Computed values

We ran MACE-MPA-0 (machine-learned potential) on rhombohedral BaTiO3 in R3m (+2% biaxial strain in the (0001) plane) and found that its V/N is 14.0 A^3/atom. Experiment gives unstrained BaTiO3 (R3m) a volume of 12.83 Å³/atom (diffraction). We ran PBEsol on manganese cobalt boride (MnCoB₂) in Pmn2₁ (uniaxial strain ε = -0.5% along [100]) and found that its V/N is 7.8 A^3/atom. When lead bromide (PbBr₂) in P3̄m1 is calculated with LDA, the V/N is 32.5 A^3/atom. In the lab, PbBr2 (Pnma) shows a volume of 30.32 Å³/atom (diffraction). We ran EAM (force field) on Fe₂Co₂Pt intermetallic in R3m and found that its V/N is 12.0 A^3/atom. When SnO2 in P42/nmc is calculated with PBE, the V/N is 12.0 A^3/atom. As measured, SnO2 (P42/mnm) has a volume of 11.92 Å³/atom (diffraction). When Ag2In2Bi in Cm is calculated with PBEsol, the V/N is 22.4 A^3/atom. When B27-titanium monoboride ((100)-plane biaxial strain: +1%) is calculated with CHGNet 0.3.0 (machine-learned potential), the V/N is 10.8 A^3/atom. In experiments on unstrained TiB (Pnma), the volume is 10.67 Å³/atom (diffraction). When Ti8Al4CN3 in P-3m1 (-2% biaxial strain in the (0001) plane) is calculated with CHGNet 0.3.0 (machine-learned potential), the V/N is 13.1 A^3/atom. We ran WC on zirconium titanium nitride (Zr₃Ti₄N₇) in C2/m and found that its V/N is 10.5 A^3/atom. We ran AM05 on SnGeSi₂O₈ in Cmm2 and found that its V/N is 9.4 A^3/atom. When Mg2ScTa in Pmm2 (+1.6% biaxial strain in the (001) plane) is calculated with PET-OMat-S (machine-learned potential), the V/N is 21.3 A^3/atom. We ran PET-OMAD-S (machine-learned potential) on delafossite CuRhO₂ in R3̄m and found that its V/N is 11.5 A^3/atom. Experiment gives it a volume of 11.71 Å³/atom (diffraction). We ran PET-OMAD-S (machine-learned potential) on molybdenum cobalt nickel silicide (MoCoNiSi₃) in R3m ((0001)-plane biaxial strain: +1.6%) and found that its V/N is 13.5 A^3/atom. When SiGeO4 in Cmmm (-1.5% uniaxial strain along [001]) is calculated with PBE, the V/N is 8.8 A^3/atom. When In4Al2AsSb5 in P3m1 is calculated with r2SCAN, the V/N is 32.1 A^3/atom. We ran r2SCAN on MoSn₂ intermetallic in P6₂22 and found that its V/N is 19.5 A^3/atom. We ran r2SCAN on SiSn in P6₃mc and found that its V/N is 27.2 A^3/atom. When rock-salt MgSe in Fm-3m is calculated with PBEsol, the V/N is 20.2 A^3/atom. We ran r2SCAN on zinc telluride (ZnTe) in P6₃mc and found that its V/N is 28.3 A^3/atom. Measurements on ZnTe (F-43m) find a volume of 28.22 Å³/atom (diffraction). We ran LDA on Bi₈Se₃Te in P3m1 and found that its V/N is 30.7 A^3/atom. We ran PET-OMAD-S (machine-learned potential) on gold indium antimonide (Au₂In₃Sb) in R3m ((0001)-plane biaxial strain: -2.25%) and found that its V/N is 23.6 A^3/atom. When LaZrNO₂ in Pmma is calculated with PBEsol, the V/N is 14.2 A^3/atom. We ran PBE on HfGa₂ intermetallic in P6/mmm and found that its V/N is 17.5 A^3/atom. When HfGa2 (I41/amd) is measured, the volume is 17.36 Å³/atom (diffraction). We ran PBEsol on indium aluminum nitride (InAlN₂) in P3m1 and found that its V/N is 12.9 A^3/atom.